arsenic trioxide (R3m, #160) was studied in r2SCAN+D3(BJ), where its energy of formation equals -1.20 eV/atom. In the lab, As2O3 (P21/c) shows a formation enthalpy of -654.7 kJ/mol, or -1.357 eV/atom (298.15 K, critical compilation of thermochemical measurements).
BaNiPb2 (Cmcm, #63) was studied in vdW-DF3-opt2, where its density of states within about 0.2 eV of the Fermi level equals 0.683 states/eV per atom.
MoSnSe4 (Imm2) was studied in PBEsol+DMFT, where its largest lasting moment of a d shell in the paramagnet equals 1.060 μB and its largest instantaneous moment of a d shell equals 1.978 μB.
Fe2Co3 (R-3m, #166) was studied in PET-OMat-S (machine-learned potential), where its volume equals 11.3 Å³/atom.
CrPTe3 (C2/m, #12) ((001) biaxial strain, ε = +2%) was studied in rev-vdW-DF2, where its volume equals 27.5 Å³/atom.
Within r2SCAN+D3(BJ), β-krypton difluoride is found to have an energy of formation of -0.07 eV/atom. In experiments on KrF2 (solid), the formation enthalpy is 20 kJ/mol (298 K).
Within HISS, orthorhombic tridymite (silica) (C2221, #20) is found to have a mean electron mass of 0.59 m_e. In experiments on SiO2 (amorphous), the electron mass is 0.5 m_e (film, tunnelling effective mass, thermally grown thin oxide, Fowler-Nordheim tunnelling).
AgAuNiSn (P3m1, #156) (pressurized to 5 GPa) was studied in PBEsol+DMFT, where its largest lasting moment of a d shell in the paramagnet equals 0.055 μB, its largest instantaneous moment of a d shell equals 0.946 μB and its mass enhancement of the quasiparticles equals 1.216.
LaIrPtSi2 (P4/nmm, #129) was studied in DFT (LDA), where its density of states within about 0.2 eV of the Fermi level equals 0.365 states/eV per atom.
Within DFT (r2SCAN), C6H7IO3 (P1, #1) (remark: doubtful) is found to have a hole mass (harmonic mean over directions) of 6.285 m_e.
Within MACE-MPA-0 (machine-learned potential), CoPtNi4 (C2/m, #12) is found to have a lowest optical phonon at the zone centre (negative if imaginary) of 124.2 cm⁻¹.
Hf5Cd4Al (P4/mmm, #123) ((001) biaxial strain, ε = +1.5%) was studied in hybrid DFT (HSE06), where its density of states within about 0.2 eV of the Fermi level equals 0.735 states/eV per atom and its mean in-plane stress, positive in tension equals 0.909 GPa.